* LuCuAs2 in P4/nmm: PBEsol, at 300 K with vibrations mean atomic volume at T = 300 K from the PBEsol functional with lattice vibrations 17.55 A^3/atom
* AgBiSn₃Te₅ in R3m, no. 160, temperature: 600: PET-OMAD, anharmonic (SCPH), on a structure that the potential relaxed and DFT didn't static ω_min in the supercell (SCPH, ML potential, T = 600 K) 13 cm^-1, static-limit frequency of the lowest-lying mode that doubles the unit cell, from SCPH at 600 K with a machine-learned force field 13 cm^-1, static ω(Γ) of the lowest optical branch at T = 600 K (SCPH, MLIP) 29 cm^-1, static SCPH frequency of the lowest zone-center optical mode (when polar) at 600 K using an MLIP 29 cm^-1, anharmonicity measure σ^A at 600 K (SCPH, MLIP) 0.48, SCPH atomic volume at 600 K using a machine learning interatomic potential 30.89 A^3/atom
* rutile SnO₂: r²SCAN+rVV10 with independent particles and r²SCAN+rVV10's gap, where absorption reaches 1 per μm threshold energy hν for an absorption coefficient of 1 per micron 2.62 eV
* LiNiBeSi in F-43m, no. 216: DFT-r2SCAN E_hull (compound itself excluded from the hull) 47 meV per atom, density of states at the Fermi level 0.23 per eV per atom
* Sr2C7P in P-1: DFT-r2SCAN net magnetic moment μ 0.0 μ_B/atom
* Na₂H(OH) in P2₁/m, no. 11: DFT-HSE06 computed direct gap Eg^dir 5.15 eV
* MgCdSn₂P₄ in I-4, no. 82: r²SCAN+rVV10 volumetric mass density 4.14 g/cm^3, E_hull (compound itself excluded from the hull) -1 meV per atom, E_coh 3.32 eV/atom
* RbYHg₄ in P6/mmm, no. 191: phonons alone in r²SCAN, at 300 K r2SCAN electron mean free path at 300 K 5.4 nm
* β-PbO in Pbcm, no. 57: DFT-HSE06 computed direct gap Eg^dir 3.16 eV; vs experiment: PbO (P4/nmm): smallest direct gap = 2.84 eV (300 K, optical absorption)
* Hf₄TeSe in P-6m2, no. 187: DFT-PBEsol lowest principal resistivity ρ_min at 300 K (phonon scattering only) 37.50 micro-ohm cm, resistivity anisotropy ρ_max/ρ_min 9.08, electron-phonon resistivity at 77 K in the Ziman approximation 10.74 micro-ohm cm, phonon-limited TCR at 300 K 0.35 % per K, τ_Drude(300 K) 17.8 fs, unscreened plasma energy ħω_p calculated with the PBEsol functional 2.27 eV
* Ag₃GeS₃Cl in P2₁, no. 4: a switching path (energies and Berry phases in r²SCAN+rVV10) theoretical polarization switching field 31.4 MV/cm
* Rb₃Sb₂Br₉ in P-3m1, no. 164: DFT-HSE06 computed direct gap Eg^dir 2.33 eV; vs experiment: optical gap = 2.48 eV